DFT results

[DFT (PBEsol)] Na2MoO4 (disodium molybdate) [No. 227], +0.5% strain applied along the [001] axis (remark: without LO-TO splitting): ω_max(Γ) = 895 cm⁻¹; vs observed: unstrained Na2MoO4 (cubic spinel, Fd-3m): highest zone-centre phonon 888 cm⁻¹ (powder, 300 K, Raman spectroscopy)
[HSE06@PBE] ferroelectric LiNbO3 [R3c], +6.75% shear strain between [1-100] and [0001]: computed E_g (direct) = 5.329 eV; vs observed: unstrained LiNbO3 (R3c): smallest direct gap 3.8 eV (single crystal, optical absorption)
[DFT (PBEsol)] InS (indium(II) sulfide), two-dimensional crystal, in-plane uniaxial ε = +1.5%, ⊥ shortest lattice translation, other dimensions kept constant: computed band gap = 1.80 eV
[DFT (PBE)] Au [Fm-3m]: density ρ = 18.22 g cm⁻³, average nearest-neighbor distance = 2.939 Å, cell parameter a = 4.156 Å, mean bond length between the Au site and its 12 nearest neighbours = 2.939 Å; vs observed: density 19.3 g/cm³ (fc cubic, 293 K), a = 4.08 Å (fcc)
[DFT (PBEsol)] L12 AuCu3 [Pm-3m]: volume = 12.8 Å^3/atom; vs observed: volume 13.08 Å³/atom (diffraction)
[PW91+SOC] NiTe, sheet, +1.2% biaxial strain in its plane: electronic density of states near the Fermi level (within about 0.2 eV) = 0.919 states/eV per atom
[r²SCAN+rVV10] YGa3Te4 [I422]: computed band gap = 0.00 eV
[MACE-MPA-0 (machine-learned potential)] PdCo3 [No. 166] (remark: without LO-TO splitting): ω_max(Γ) = 235 cm⁻¹